PET-OMat-S (machine-learned potential) run on LaHf₂In₃ (#123) finished: cell volume per atom = 25 Å3/atom
SevenNet-l3i5 (machine-learned potential) run on Li₆NO₅I (#216) finished: cell volume per atom = 11 Å3/atom
DFT-PBEsol run on NaYRuH₆ (#216), (111) biaxial strain, ε = -0.8% finished: cell volume per atom = 9 Å3/atom
DFT-PBEsol run on Al₂S₂Te (#109) finished: cell volume per atom = 25 Å3/atom
GFN1-xTB (tight binding) run on β-Ga2O3 (C2/m), -1.5% biaxial strain in the (010) plane finished: cell volume per atom = 11 Å3/atom [experiment: unstrained Ga2O3 (C2/m): volume 10.44 Å³/atom (273 K, diffraction)]
DFT-HSE06 run on CaSn₂ (#164) finished: cell volume per atom = 31 Å3/atom
PET-MAD-S 1.6 (machine-learned potential) run on Sc₃S₄ (#139), (100) biaxial strain, ε = +0.8% finished: cell volume per atom = 20 Å3/atom
SG4 run on TiW (#139) finished: cell volume per atom = 16 Å3/atom
HSE06+D3(BJ) run on PoSe₂ (#12) finished: cell volume per atom = 27 Å3/atom
mBEEF run on YFe₂GeSi (#107), (001) biaxial strain, ε = +1.5% (remark: doubtful: it relaxed to a cell whose proportions differ from the given one's by over 8%) finished: cell volume per atom = 16 Å3/atom
PET-OMat-S (machine-learned potential) run on LaInO₃ (#194), (0001) biaxial strain, ε = +1.2% finished: cell volume per atom = 16 Å3/atom [experiment: unstrained LaInO3 (Pnma): volume 13.97 Å³/atom (295 K, diffraction)]
DFT-r2SCAN run on Zr6Al2P (P-62m) finished: cell volume per atom = 20 Å3/atom
r2SCAN+SOC run on Co₄NiPtGa₆ (#139), at p = 10 GPa finished: cell volume per atom = 12 Å3/atom
rigid-ion Morse (force field) run on BaSr2NiO4 (C2/c), at 5 GPa finished: cell volume per atom = 16 Å3/atom
GFN1-xTB (tight binding) run on In₄NPAs₂ (#115) finished: cell volume per atom = 24 Å3/atom
rev-vdW-DF2 run on K3ScBr6 (C2/m) finished: cell volume per atom = 35 Å3/atom